- VCoSi in F-43m, #216: HSE computed minimum vertical gap between the valence and conduction bands 2.00 eV
- GeTe₂Se₂S₆O₁₈F₆ in P-1, #2: HSE06+D3 computed minimum vertical gap between the valence and conduction bands 2.18 eV, crystallographic density Dx 3.23 g cm⁻³, energy relative to competing phases 25 meV atom⁻¹
- α-Zr₂N₂S: HSE computed minimum vertical gap between the valence and conduction bands 2.59 eV, computed fundamental gap including spin–orbit effects 1.41 eV, crystallographic density Dx 5.59 g cm⁻³, energy relative to competing phases 13 meV atom⁻¹; vs experiment: Zr2N2S (P63/mmc): optical gap = 2.9 eV (film, nanostructure, 99 nm, ellipsometry)
- V₃O₇F in Pmmn, #59: HSE computed minimum vertical gap between the valence and conduction bands 4.20 eV, crystallographic density Dx 3.36 g cm⁻³, energy relative to competing phases 91 meV atom⁻¹
- CrTiO3 in C2: r2SCAN+U computed minimum vertical gap between the valence and conduction bands 1.13 eV
- CaFeO3 in P21/c: HSE computed minimum vertical gap between the valence and conduction bands 1.50 eV, crystallographic density Dx 4.51 g cm⁻³, energy relative to competing phases 73 meV atom⁻¹
- Bi₈SiF₆ in C2/c, #15: HSE computed minimum vertical gap between the valence and conduction bands 0.65 eV
- TlMnBr₃ in Pnma, #62: HSEsol computed minimum vertical gap between the valence and conduction bands 4.42 eV, crystallographic density Dx 5.87 g cm⁻³, energy relative to competing phases 29 meV atom⁻¹; vs experiment: density = 5.77 g/cm³ (NH4CdCl3 type, X-ray density)
- Bi2Te3 in Immm: HSE06+D3 computed minimum vertical gap between the valence and conduction bands 0.17 eV, crystallographic density Dx 7.98 g cm⁻³, energy relative to competing phases 120 meV atom⁻¹; vs experiment: Bi2Te3 (R-3m): smallest direct gap = 0.18 eV, density = 7.809 g/cm³ (X-ray density, powder XRD)
- DyBi2O4Cl in P4/mmm: HSE (remark: 4f levels left out) computed minimum vertical gap between the valence and conduction bands 2.76 eV
- RbGa₃S₅ in P2₁/c, #14: HSE computed minimum vertical gap between the valence and conduction bands 3.96 eV
- BaGeAs₂ in C2/c, #15: HSE06+D3 computed minimum vertical gap between the valence and conduction bands 1.15 eV, computed fundamental gap including spin–orbit effects 1.05 eV, crystallographic density Dx 5.54 g cm⁻³, energy relative to competing phases 21 meV atom⁻¹
- lanthanum(III) tungstate in C2/c, #15: HSE computed minimum vertical gap between the valence and conduction bands 5.47 eV, crystallographic density Dx 6.50 g cm⁻³, energy relative to competing phases -19 meV atom⁻¹; vs experiment: density = 6570 kg/m³
- zinc telluride in F-43m, #216: HSE computed minimum vertical gap between the valence and conduction bands 2.32 eV, computed fundamental gap including spin–orbit effects 2.02 eV; vs experiment: band gap = 2.26 eV (298 K), band gap = 2.26 eV (cubic, 300 K)
- MgAu₂ThS₄ in C2/c, #15: HSE computed minimum vertical gap between the valence and conduction bands 3.22 eV, computed fundamental gap including spin–orbit effects 2.89 eV, crystallographic density Dx 6.21 g cm⁻³, energy relative to competing phases 107 meV atom⁻¹
- SnGeAs₃P in P2, #3: HSE computed minimum vertical gap between the valence and conduction bands 1.68 eV, crystallographic density Dx 4.55 g cm⁻³